Task: estimate the HSE06 result for CsAgS3 [C2/c].
Answer: average distance from Cs to its 20 nearest neighbors 4.132 Å

Task: estimate the PBEsol result for the (010) facet of RbFrO4 [C2/m] (thickness t = 6.4 Å).
Answer: surface energy σ 0.2 J m⁻²

Task: estimate the r2SCAN result for neutral Ti on the Ta site (TiTa) in Ir2TaTi5 [P-4m2] (32-atom supercell, referenced to the pure elements).
Answer: E_form -0.1 eV

Task: estimate the PBEsol result for the (100) surface of Ta2Co [I4/mcm] (6.1 Å film).
Answer: D(E) averaged from about 0.2 eV below to about 0.2 eV above EF 1.243 states/eV per atom

Q: What does HSE06 give for a neutral vacancy on the As sublattice (VAs) in ThAsS [P4/nmm] (24-atom supercell, referenced to the pure elements) (remark: doubtful: it includes the strain energy of another functional's geometry)?
A: The E_form is 1.5 eV.

Q: What does HSE06 give for Mo substituting for W (site 1 of 3) in W2N3 [Cm] (1 in 12) (remark: doubtful: it includes the strain energy of another functional's geometry)?
A: The substitution energy is -0.1 eV.

Task: estimate the MACE-MPA-0 (machine-learned potential) result for Mo4W5Nb [P4/mmm].
Answer: bulk modulus 333 GPa

Q: What does PBEsol give for Pd substituting for Ir (next to 6 Gd and 3 In) in GdIrIn [P31m] (1 in 9)?
A: The D(E) averaged from about 0.4 eV below to about 0.4 eV above EF is 0.721 states/eV per atom, the spin polarisation in the vicinity of the Fermi level is -4.77 %, the M_tot per cell is 63.51 μB and the largest single-site spin moment (m_max) is 6.987 μB.

Q: What does PBEsol give for the (10-11) facet of HfSc4N4 [R-3m] (thickness t = 11.0 Å)?
A: The mean nearest-neighbor separation is 2.131 Å, the distance between the top and bottom atomic planes of the slab is 10.10 Å and the shortest interatomic distance is 2.017 Å.

Task: estimate the r2SCAN result for the (110) facet of tetragonal molybdenum dioxide (thickness t = 6.5 Å).
Answer: surface energy σ 1.2 J m⁻²

Task: estimate the MACE-MPA-0 (machine-learned potential) result for Pt2FeTa [I4/mmm].
Answer: formation energy from the elements -0.6 eV/atom

Task: estimate the HSE06 result for the (010) facet of NbHf3VC5 [Imm2] (thickness t = 4.5 Å) (remark: doubtful: it includes the strain energy of another functional's geometry).
Answer: surface energy σ 1.8 J m⁻²

Task: estimate the HSE06+D3(BJ) result for Bi substituting for Te (next to 3 In) in In3GaTeSe3 [Cm] (1 in 6).
Answer: calculated highest occupied to lowest unoccupied eigenvalue gap 0.000 eV

Task: estimate the TASK result for the (001) facet of stannic oxide [Pnma] (thickness t = 11.3 Å).
Answer: ionization energy 8.5 eV
Experimentally, SnO2 (rutile, P42/mnm) has an ionisation energy of 8.5 eV.

Task: estimate the PBEsol result for a slab model of the (100) surface of NiTiSi2 (approximately 11 Å thick, indexed in the unit cell of the ordered structure).
Answer: work function Φ 4.5 eV

Q: What does HSE06 give for the (11-20) facet of Zn3CdSe3Te [P3m1] (thickness t = 8.2 Å)?
A: The surface energy σ is 0.2 J m⁻².

Task: estimate the LDA result for an isolated sheet of CdPSe2S [C2/m] (number of layers: 2).
Answer: hole conductivity effective mass (directional harmonic mean) 0.541 m_e

Q: What does PBEsol give for Cs2SeF4Cl2 [I4/m] (remark: doubtful)?
A: The electron effective mass is 2.01 m_e.

Q: What does HSE06 give for the (11-20) facet of NiCo2Ir [P-6m2] (thickness t = 7.8 Å)?
A: The work function Φ is 4.3 eV.

Task: estimate the LDA result for Cd substituting for Zn in Mg5Ag2Zn [Pbam] (1 in 4).
Answer: D(E) averaged from about 0.4 eV below to about 0.4 eV above EF 0.283 states/eV per atom

Task: estimate the r2SCAN result for the (10-10) facet of Y2NO [R-3m] (thickness t = 9.8 Å).
Answer: D(E) averaged from about 0.2 eV below to about 0.2 eV above EF 0.256 states/eV per atom

Q: What does r2SCAN give for S on the Se site (SSe) in MnCu2AgSe4 [I-42m] (S doping level: 25%)?
A: The D(E) averaged from about 0.4 eV below to about 0.4 eV above EF is 0.509 states/eV per atom, the spin polarisation in the vicinity of the Fermi level is 46.98 %, the M_tot per cell is 2.026 μB and the largest single-site spin moment (m_max) is 3.196 μB.

Task: estimate the HSE06 result for Pb substituting for Cu in KCuTe [P63/mmc] (1 in 8) (remark: doubtful).
Answer: M_tot per cell 0.500 μB and largest single-site spin moment (m_max) 0.133 μB

Q: What does r²SCAN+rVV10 give for the (110) facet of AuTa3 [P4/mmm] (thickness t = 4.8 Å) (remark: doubtful: it includes the strain energy of another functional's geometry)?
A: The surface energy σ is 2.4 J m⁻².

Task: estimate the r2SCAN result for K2TeBr4 [I4/mmm] (remark: doubtful).
Answer: hole conductivity effective mass (directional harmonic mean) 4.459 m_e

Q: What does r²SCAN+SOC give for the (110) facet of In3Ir [Pnma] (thickness t = 11.1 Å) (remark: doubtful: it includes the strain energy of another functional's geometry)?
A: The surface energy σ is 0.9 J m⁻².

Q: What does r2SCAN give for ReZrS4 [C2/m] (remark: doubtful: it includes the strain energy of another functional's geometry)?
A: The formation energy from the elements is -1.1 eV/atom.

Q: What does optB88-vdW give for Ca3Ir4Sn4 [I-43m] (remark: doubtful: it includes the strain energy of another functional's geometry)?
A: The formation energy from the elements is -0.3 eV/atom.

Q: What does r²SCAN+D3(BJ) give for the (010) facet of ZnSnCdO3 [P21/m] (thickness t = 8.8 Å)?
A: The surface energy σ is 0.8 J m⁻².

Task: estimate the GW (G₀W₀@PBE) result for SrGaSiH [P3m1].
Answer: calculated smallest direct gap 1.657 eV

Q: What does MACE-MPA-0 (machine-learned potential) give for the (100) surface of CrFeCo2 [I-4m2] (6.9 Å film)?
A: The surface energy σ is 2.6 J m⁻².

Q: What does WC give for the (110) facet of PtSnGe [F-43m] (thickness t = 8.8 Å)?
A: The D(E) averaged from about 0.2 eV below to about 0.2 eV above EF is 0.324 states/eV per atom.